Within MACE-MPA-0 (machine-learned potential), AlHf$_2$Ti in P4/mmm, #123 is found to have a bulk modulus B of 120 GPa.
Within DFT-r2SCAN, Mg$_2$STe in I$\bar{4}$2d, #122 is found to have a bulk modulus B of 48 GPa.
Within PET-OMat-S (machine-learned potential), Ag$_2$HgSnTeSe$_3$ in Cm, #8 is found to have a bulk modulus B of 40 GPa.
Within HSE12s, LiMoOsIn in F-43m is found to have a bulk modulus B of 197 GPa.
Y$_2$ZnGa$_3$ in P3m1, #156 was studied in PET-OMAD-S (machine-learned potential), where its bulk modulus B equals 74 GPa.
Within PET-OMat-S (machine-learned potential), Hf2ZrPb3 in Cmmm is found to have a bulk modulus B of 82 GPa.
Ca$_2$PdCuN$_2$ in Pmmm, #47 was studied in DFT-PBEsol (remark: doubtful: it relaxed to a cell whose proportions differ from the given one's by over 8%), where its bulk modulus B equals 104 GPa.
Within SevenNet-0+D3(BJ) (machine-learned potential), YScCu2O2Se2 in P4mm is found to have a bulk modulus B of 106 GPa.
Zr$_4$Al$_7$B in P$\bar{6}$m2, #187 was studied in PET-OMAD-S (machine-learned potential), where its bulk modulus B equals 106 GPa.
Within MACE-MPA-0 (machine-learned potential), TiAuIn2 in P4/mmm is found to have a bulk modulus B of 89 GPa.
Mg5S4Te in I-4m2 was studied in DFT-r2SCAN, where its bulk modulus B equals 54 GPa.
La$_2$Ni$_2$O$_3$N in Fmmm, #69 was studied in DFT-PBEsol, where its bulk modulus B equals 170 GPa.
Within MACE-MPA-0 (machine-learned potential), AuCu$_6$Ge in P$\bar{6}$m2, #187 is found to have a bulk modulus B of 132 GPa.
As measured, YZn (Pm-3m) has a bulk modulus of 64.2 GPa (single crystal, from single-crystal elastic constants). Within DFT-PBEsol, CsCl-type YZn is found to have a bulk modulus B of 66 GPa.
Zr$_2$N in R$\bar{3}$m, #166 was studied in PET-OMAD-S (machine-learned potential), where its bulk modulus B equals 140 GPa.
Within HISS, Pd$_7$Ir in Fm$\bar{3}$m, #225 is found to have a bulk modulus B of 202 GPa.
Within DFT-HSE06, Mo$_3$WC$_4$ in Cm, #8 is found to have a bulk modulus B of 207 GPa.
Sc2SiGeS6 in R3 was studied in rVV10, where its bulk modulus B equals 37 GPa.
Within DFT-PBEsol, InAl$_3$P$_2$Sb$_2$ in C2, #5 is found to have a bulk modulus B of 65 GPa.
RbKZn$_2$P$_2$ in P$\bar{3}$m1, #164 was studied in DFT-PBEsol, where its bulk modulus B equals 40 GPa.
Within PET-MAD-S 1.6 (machine-learned potential), CaSiF6 in Fm-3m is found to have a bulk modulus B of 70 GPa.
Al$_2$InGaAsSb$_3$ in Amm2, #38 was studied in AM05, where its bulk modulus B equals 50 GPa.
SnSi6C2Ge5 in R3m was studied in MACE-MPA-0 (machine-learned potential), where its bulk modulus B equals 83 GPa.
SrCu$_2$SiSSe$_3$ in P1, #1 was studied in MACE-MPA-0 (machine-learned potential), where its bulk modulus B equals 37 GPa.